Simulation summary

With WC, we obtain for a nanosheet of H2FeO2 a work function of 1.45 eV.

Calculations on alpha-SnO [P4/nmm] (under uniaxial strain of +1.6% in the [001] direction) with PBE+D3(BJ) (remark: without LO-TO splitting) yield a top optical phonon of 452 cm-1.

Calculations on CuZrHf [I4mm] with r2SCAN yield a theoretical band gap of 0.00 eV.

With r2SCAN, we obtain for BiScLa2O6 [Fm-3m] a density of 6.786 g/cm³, a mean distance to the nearest neighbour of 2.241 Å, a lattice constant a of 8.502 Å and a mean distance from the Bi site to its 6 nearest neighbours of 2.226 Å.

With optB86b-vdW, we obtain for MoSSe [P-6m2] a theoretical smallest direct gap of 0.797 eV.

With PBEsol, we obtain for InAlAsSb [P3m1] a volume of 28.5 Å³/atom.

With PBE, we obtain for Ni21B6Pb2 [Fm-3m] a net moment of 0.02 μB/atom.

With LDA, we obtain for SnSi5 [P3m1] (-0.5% biaxial strain in the (0001) plane) an energy relative to the unstrained cell of 0.608 meV/atom and a mean in-plane stress, positive in tension of -0.891 GPa.

Calculations on LuBiAl2O6 [P4/mmm] (at 7.5 GPa) with PBE yield a volume of 10.1 Å³/atom.

With PBE, we obtain for In2SbCl [R-3m] (at 2 GPa) a density of states within about 0.2 eV of the Fermi level of 0.482 states/eV per atom.

Calculations on HfSnO4 [Cmmm] (-1.5% uniaxial strain along [010]) with PBE yield an energy relative to the unstrained cell of 3.647 meV/atom and a uniaxial stress, positive in tension of -5.925 GPa.

With MACE-MPA-0 (machine-learned potential), we obtain for MnCdTe2 [Pmn21] (remark: not the ground state) a volume of 35.0 Å³/atom.

With LDA, we obtain for MgO an energy of formation of -3.13 eV/atom. As measured, it has a formation enthalpy of -601.7 kJ/mol, or -3.118 eV/atom (NaCl type, 298 K).

With PBE, we obtain for ordered Sn0.25Ge0.125Si0.625 [Cm] (under uniaxial strain of +1.6% in the [001] direction) an energy relative to the unstrained cell of 1.711 meV/atom and a uniaxial stress, positive in tension of 1.427 GPa.

With vdW-DF-cx, we obtain for Fe3Ni4Hg [Pmmm] (+1.6% biaxial strain in the (001) plane) a density of states within about 0.2 eV of the Fermi level of 0.805 states/eV per atom, a spin polarisation near the Fermi level of -55.44 % and a largest spin moment on one atom of 2.832 μB.

With SevenNet-0 (machine-learned potential), we obtain for Sn2CaSrO6 [P4/mmm] an elastic constant C44 of 66.63 GPa, a Poisson's ratio (Hill average) of 0.268, a longitudinal speed of sound in a polycrystal of 6.650 km/s, a transverse speed of sound in a polycrystal of 3.746 km/s and an elastic Debye temperature of 518.9 K.

With PBEsol, we obtain for HfSi5C5Sn [P3m1] (at 10 GPa) a volume of 12.2 Å³/atom.

With PBEsol, we obtain for In4Ga2NSb5 [P3m1] a lattice constant a of 4.336 Å, a lattice constant c of 21.52 Å, a density of 5.789 g/cm³ and a mean distance to the nearest neighbour of 2.566 Å.

With r2SCAN, we obtain for ZnSe (biaxially strained by +1.2% in the (001) plane) a volume of 22.8 Å³/atom. In experiments on unstrained ZnSe (F-43m), the volume is 22.76 Å³/atom (diffraction).

Calculations on CoVS4 [Cmmm] with PBE (remark: doubtful: it includes the strain energy of another functional's geometry) yield an energy of formation of -0.41 eV/atom.

Calculations on Ga2Al3As3Sb2 [R3m] with LDA yield a volume of 24.6 Å³/atom.

With PBE, we obtain for Mn2PAs [Pmc21] (+1.5% biaxial strain in the (001) plane, other dimensions held) a density of states within about 0.2 eV of the Fermi level of 0.521 states/eV per atom, a spin polarisation near the Fermi level of -46.95 %, a largest spin moment on one atom of 1.779 μB and a mean in-plane stress, positive in tension of 4.656 GPa.

Calculations on LiMnSi2O6 [C2/c] with PBE+U yield an energy of formation of -2.81 eV/atom.

With PBEsol, we obtain for ZnPb3Te4 [Cmmm] a volume of 30.7 Å³/atom.

Calculations on Sn2LaKO6 [P4/mmm] (at 7.5 GPa) with r2SCAN yield a lattice constant a of 3.998 Å, a lattice constant c of 8.066 Å, a density of 6.588 g/cm³, a mean distance to the nearest neighbour of 2.156 Å, a shortest distance from K to its first shell of neighbours of 2.827 Å and a longest distance from K to its first shell of neighbours of 3.014 Å.

With rev-vdW-DF2, we obtain for AlGaBN3 [P3m1] a volume of 13.6 Å³/atom.

With r2SCAN, we obtain for Sc2C [P-3m1] a density of states within about 0.2 eV of the Fermi level of 0.757 states/eV per atom and a mean Fermi velocity of 2.221 10⁵ m/s.

With optB86b-vdW, we obtain for VLaO3 [Pm-3m] a net moment of 0.12 μB/atom.

With MACE-MPA-0 (machine-learned potential), we obtain for In2AuSb2 [Aea2] a volume of 26.2 Å³/atom.

With r²SCAN+rVV10, we obtain for Au4NBr [P-43m] a bulk modulus of 76 GPa.

With r²SCAN+rVV10, we obtain for Ta6W [Fmmm] a density of states within about 0.2 eV of the Fermi level of 1.119 states/eV per atom.

Calculations on Zn2HgCdS4 [P3m1] (at 2 GPa) with HSE06@PBE yield a theoretical smallest direct gap of 1.662 eV.